First-principles data

Q: What does r2SCAN give for AlCu (Pm3̄m)?
A: The mean atomic volume is 12.9 Å³/atom.
In the lab, AlCu (C2/m) shows a volume of 14.03 Å³/atom (diffraction).

Q: What does PBEsol give for Hf₂SnSiO₈ (I4̄m2) (ε_biax = -4.5% in the (110) plane)?
A: The mean atomic volume is 11.4 Å³/atom.